[WC] In2BiTe in #166: density of states within about 0.2 eV of the Fermi level = 0.392 states/eV per atom, mean Fermi velocity = 9.634 10⁵ m/s
[r2SCAN] RbKNa4H6 in #12: mean electronic relative permittivity = 2.741, long-wavelength refractive index (mean over directions) = 1.656
[MACE-MPA-0 (machine-learned potential)] BaSnO3 in Pnma: volume = 20 Å³ per atom; vs measured: BaSnO3 (Pm-3m): volume = 13.87 Å³/atom (diffraction)
[rev-vdW-DF2] AuAlS2 in #49: volume = 22 Å³ per atom
[HSE06] Cs2SbOCl5 in I4mm: formation energy = -1.4 eV per atom
[PBEsol] RhCu3Ag in #8: longitudinal speed of sound in a polycrystal = 4.806 km/s, transverse speed of sound in a polycrystal = 2.174 km/s, elastic Debye temperature = 310.9 K
[r2SCAN] Co4GaAl3 in #47: density of states within about 0.4 eV of the Fermi level = 0.494 states/eV per atom
[RPA@r2SCAN] HfV3B8 in #191: formation energy = -0.8 eV per atom
[r2SCAN] InGa2Al2P5 in #8 (remark: doubtful): electron effective mass = 0.38 electron masses
[GAM] Rb4SSe in P4/mmm, +1% biaxial strain in the (001) plane, other dimensions held: static dielectric constant = 7
[PBEsol] Ca2SnO4 in Pnma: volume = 15 Å³ per atom; vs measured: Ca2SnO4 (Pbam): volume = 13.02 Å³/atom (diffraction)
[rVV10] Cd2N2SeS5 in #1: density of states within about 0.4 eV of the Fermi level = 0.191 states/eV per atom, shear modulus (Hill average) = 14.99 GPa, Young's modulus (Hill average) = 40.05 GPa, highest zone-centre vibration of the computed cell = 740.5 cm⁻¹, energy of mixing from CdNSe3 and CdNS3 in the R-3 structure = -1.543 meV/atom, Poisson's ratio (Hill average) = 0.336